Calculated properties

| Compound | Symmetry | System | Functional | net magnetization [μB/atom] | experiment |
|---|---|---|---|---|---|
| SrFe2GeO6 | P4/mmm | at 2 GPa | WC | 0.63 | - |
| Ni2H | R-3m | spins ferromagnetic | DFT-LDA | 0.08 | - |
| SrMnBi<sub>2</sub> | I-4m2, tetragonal | +2.25% uniaxial strain along [110], other dimensions held | r2SCAN meta-GGA | 0.00 | - |
| CoPd | P-6m2, hexagonal | on the lattice of CoCu | GGA-PBE | 1.06 | unstrained CoPd (alloy, Fm-3m): saturation moment per atom 1.165 μB (magnetic induction) |
| ordered Na<sub>0.5</sub>Li<sub>0.5</sub>MnO<sub>2</sub> | Imma, orthorhombic | - | PBE+U | 1.00 | - |
| FeNiSbCl | P3m1, trigonal | - | GGA-PBE | 0.60 | - |
| TiTaO<sub>4</sub> | R-3m, rhombohedral | - | r²SCAN+rVV10 | 0.17 | - |
| L10 NiPt | P4/mmm, tetragonal | - | r2SCAN meta-GGA | 0.63 | NiPt (disordered, Fm-3m): saturation moment per atom 0.25 μB (disordered, vibrating sample magnetometer) |
| MnCoPI | P3m1, trigonal | - | GGA-PBEsol | 1.11 | - |
| Na<sub>2</sub>VAlO<sub>4</sub> | C2/m, monoclinic | spins ferromagnetic | r2SCAN meta-GGA | 0.25 | - |
| Li3FeN2 | Ibam | +5.4% shear strain between [001] and [100] | GGA-PBE | 0.16 | - |
| TlFeO3 | R-3c | - | revTPSS | 0.63 | - |
| Ni<sub>3</sub>Fe | I4/mmm, tetragonal | - | LAK | 1.30 | Ni3Fe (Cu3Au type, Pm-3m): saturation moment per atom 1.2 μB (ordered, approximate) |
| BiCoO<sub>2</sub>S | Pmm2, orthorhombic | - | GGA-PBEsol | 0.00 | - |
| magnesiochromite (magnesium chromite) | - | at 5 GPa | HSE06 hybrid DFT | 0.86 | - |
| CrZn<sub>3</sub>As<sub>2</sub>Cl<sub>2</sub> | Cmm2, orthorhombic | - | DFT-LDA | 0.49 | - |